crystal; space group; case; theory; remark; calculated band gap [eV]; observed
PbF4; C2/c, No. 15; -; r²SCAN+D3(BJ); -; 1.43; -
TiAg3; Fm-3m; -; hybrid DFT (HSE06); -; 0.00; -
Bi2FeSrO6; R3, No. 146; -; MS1; -; 0.00; -
Ag6GeSO8; I41/amd; +3% shear strain between [100] and [001]; DFT (r2SCAN); -; 0.00; -
AlZn2NaSe4; P1, No. 1; -; hybrid DFT (HSE06); -; 2.32; -
SrClI; C2/m, No. 12; -; DSH; -; 6.70; -
C6HF5O; Cc, No. 9; -1% [100] uniaxial strain; r²SCAN+D3(BJ)-ATM; -; 3.30; -
2H-Si; -; -3.6% biaxial strain parallel to (11-20); HSEsol; -; 0.00; unstrained Si (4-layer polytype, P63/mmc): band gap 1.2 eV (optical transmission)
SnHgK2S4; C2, No. 5; -; hybrid DFT (HSE06); doubtful: it relaxed to a cell whose proportions differ from the given one's by over 8%; 2.74; -
CIN; Pmmn, No. 59; -; HSE06+D3(BJ); -; 4.89; -
SnHgSeTe; R3m, No. 160; -; DFT (LDA); -; 0.00; -
CuCdZn2O4; P3m1; -; DFT (PBEsol); -; 0.00; -